Calculated properties

GePbO2 (P4mm) by DFT (PBE) → hole mass (harmonic mean over directions) 1.089 m_e
indium aluminum gallium oxide (In2AlGaO6) (R3), +1.5% shear strain between [1-100] and [0001] by GLLB-SC → calculated band gap 4.3 eV
gallium aluminum nitride (GaAl2N3) (P3m1), +0.75% biaxial strain in the (10-10) plane by HSE06@PBE → calculated smallest direct gap 4.192 eV [lab value: GaAl2N3 (alloy, P63mc): band gap 4.87 eV (film, optical transmittance and reflectance)]
Si3GeN4SeO (P1), -1.5% biaxial strain in the (100) plane by PBE0@PBE → calculated band gap 5.7 eV
intermetallic FeCoPtPd (Pmmm) by MACE-MPA-0 (machine-learned potential) → formation energy -0.1 eV per atom
tantalum tungsten molybdenum nitride (TaW3Mo2N6) (P3m1), -0.8% biaxial strain in the (0001) plane by PET-OMat-S (machine-learned potential) → volume 10 Å³ per atom
PbSrTi2O6 (Fm-3m) by DFT (PBEsol) (remark: doubtful) → mean electron effective mass 0.59 electron masses
hexagonal La2O3 (P-3m1), +3% uniaxial strain along [11-20] by DFT (PBE) → lowest optical phonon at the zone centre (negative if imaginary) 101.2 cm⁻¹
barium manganese tin oxide (BaMn2SnO6) (P4/mmm), at 3 GPa by DFT-LDA → net magnetic moment 0.6 μB per atom
iron phosphate (FePO4) (Cmcm), -2% biaxial strain in the (001) plane by DFT (PBE) → longest distance from O to its first shell of neighbours 1.565 Å, strain normal to the (001) plane 1.688 %
NbSbBr (P3m1) by r2SCAN+rVV10 → density of states within about 0.2 eV of the Fermi level 0.604 states/eV per atom, mean Fermi velocity 3.972 10⁵ m/s
barium strontium oxide (Ba3SrO4) (Pm-3m) by DFT (PBE) → lattice constant a 5.505 Å, density 5.610 g/cm³, mean distance to the nearest neighbour 2.752 Å, shortest distance from O to its first shell of neighbours 2.752 Å, longest distance from O to its first shell of neighbours 2.752 Å
MoReS2Se2 (P3m1) by rev-vdW-DF2 → density of states within about 0.2 eV of the Fermi level 0.489 states/eV per atom
barium titanium niobium oxide (Ba2TiNbO6) (P4/mmm), +2% uniaxial strain along [100] by DFT (PBE) → lattice constant c 8.128 Å, density 6.167 g/cm³, mean distance to the nearest neighbour 2.198 Å, shortest distance from Ti to its first shell of neighbours 2.033 Å, longest distance from Ti to its first shell of neighbours 2.084 Å, mean transverse strain -0.475 %
Al3As2Sb (P3m1) by DFT (PBEsol) (remark: doubtful) → mean electron effective mass 0.10 electron masses
platinum nickel germanide (Pt4Ni2Ge3) (Amm2), -1% uniaxial strain along [001] by DFT (PBEsol) → volume 14 Å³ per atom
NaCl-type scandium monosulfide by r2SCAN meta-GGA → formation energy -2.1 eV per atom [lab value: formation enthalpy -413 kJ/mol (powder, 298 K, mass-loss Knudsen effusion)]
ZrHf2Si3N8 (P1) by HSE06@PBE → calculated band gap 4.0 eV
intermetallic RhCuAl4 (P4/mmm), at 10 GPa by r2SCAN meta-GGA → density of states within about 0.2 eV of the Fermi level 0.396 states/eV per atom
cadmium tin oxide (CdSnO2) (I4mm) by PBE+D3(BJ) (remark: doubtful) → mean electronic relative permittivity 6.079, long-wavelength refractive index (mean over directions) 2.466
chromium manganese silicide (CrMnSi2) (Pmn21) by DFT (PBEsol) → volume 12 Å³ per atom
cubic perovskite strontium cobaltite, +2% biaxial strain in the (111) plane, other dimensions held by DFT (PBEsol) → mean distance to the nearest neighbour 2.072 Å, shortest distance from Co to its first shell of neighbours 1.917 Å, longest distance from Co to its first shell of neighbours 1.917 Å
NbSSe, 2D sheet, -0.75% uniaxial strain in its plane, at right angles to a shortest lattice vector by GFN1-xTB (tight binding) → density of states within about 0.2 eV of the Fermi level 1.531 states/eV per atom, energy relative to the unstrained cell 0.181 meV/atom, uniaxial stress, positive in tension -0.285 N/m
B20 manganese monosilicide (P213), +2.4% uniaxial strain along [110] by DFT (PBEsol) → density 6.084 g/cm³, mean distance to the nearest neighbour 2.269 Å, shortest distance from Si to its first shell of neighbours 2.254 Å, longest distance from Si to its first shell of neighbours 2.828 Å, mean transverse strain -0.506 % [lab value: unstrained MnSi (P213): density 5.9 g/cm³ (given as specific gravity)]